Q: What does HSE06+D3 give for PF5 in P63/mmc (remark: doubtful: two programs disagree under rVV10)?
A: The unit-cell edge length a is 5.548 angstrom and the unit-cell edge length c is 6.173 angstrom.
When it is measured, a = 5.563, c = 6.176 Å (hexagonal, frozen solid).

Task: estimate the PBEsol result for monoclinic AlYO3 in P2_1/m.
Answer: calculated band-gap energy 2.7 eV

Task: estimate the PBEsol result for tetragonal BaZn3In in I4mm.
Answer: mean atomic volume 23 Å³/atom

Q: What does PET-OMAD-S (machine-learned potential) give for monoclinic CsAgAsCl6 in C2 (-0.5% uniaxial deformation along [001])?
A: The softest optical mode frequency at q = 0 (negative if unstable) is 28.46 cm⁻¹.

Task: estimate the PBE0 result for rhombohedral ordered Mg0.4Zn0.6S0.2Se0.8 in R3m (-0.8% equibiaxial strain in (10-10)).
Answer: calculated band-gap energy 3.3 eV

Q: What does PBEsol give for rutile-type IrO2 (-3% uniaxial deformation along [001])?
A: The phonon-induced electrical resistivity parallel to the basal plane at 300 K is 7.069 μΩ·cm, the c-axis resistivity due to electron-phonon scattering at 300 K is 13.19 μΩ·cm, the dimensionless electron–phonon coupling λel-ph is 0.164 and the electron mean free path at 300 K is 15.29 nm.
In experiments on unstrained IrO2 (rutile, P42/mnm), the resistivity is 28 μΩ cm (single crystal, in the basal plane, 300 K, resistivity) and the resistivity is 49 μΩ cm (single crystal, along c, 300 K, resistivity).

Task: estimate the r2SCAN+D3(BJ) result for CaThBr6 in C2/m.
Answer: density ρ 4.376 g/cc, average nearest-neighbor distance ⟨dNN⟩ 2.846 angstrom, unit-cell edge length a 7.109 angstrom, b 11.81 angstrom, unit-cell edge length c 7.100 angstrom and conventional-cell β 107.0 degrees

Task: estimate the PBEsol result for chalcopyrite ZnSnN2 in I-42d (-0.5% equibiaxial strain in (001)).
Answer: E(ε) − E(0) 0.348 meV per atom and mean in-plane stress σ∥ (positive = tensile) -0.837 GPa

Q: What does SG4 give for tetragonal CsAlTe2 in I4/mcm?
A: The formation energy from the elements is -0.7 eV per atom.

Q: What does HSE12s give for cubic CuCoP in F-43m?
A: The mean atomic volume is 12 Å³/atom.

Task: estimate the HSE06 result for monoclinic CoSi in P2_1/c.
Answer: calculated band-gap energy 0.0 eV

Task: estimate the GAM result for MgZnHgO3 in P2/m.
Answer: highest zone-center phonon frequency of the computed cell 610.5 cm⁻¹

Q: What does PET-OMAD-S+D3(BJ) (machine-learned potential) give for rhombohedral KLi2Bi in R-3m (remark: without LO-TO splitting)?
A: The maximum zone-center phonon frequency (no LO-TO splitting) is 368 cm⁻¹.

Q: What does MGGAC give for KBi2NbO6 in C2/m?
A: The average electron effective mass is 1.92 m_0.

Q: What does r2SCAN give for orthorhombic Hf2AlSi2 in Immm (-0.8% equibiaxial strain in (010))?
A: The calculated band-gap energy is 0.0 eV.

Q: What does r2SCAN give for orthorhombic ordered Hf0.5Zr0.5O2 in Pmn2_1 (-3% uniaxial deformation along [100])?
A: The E(ε) − E(0) is 8.233 meV per atom and the uniaxial normal stress (compression negative) is -8.928 GPa.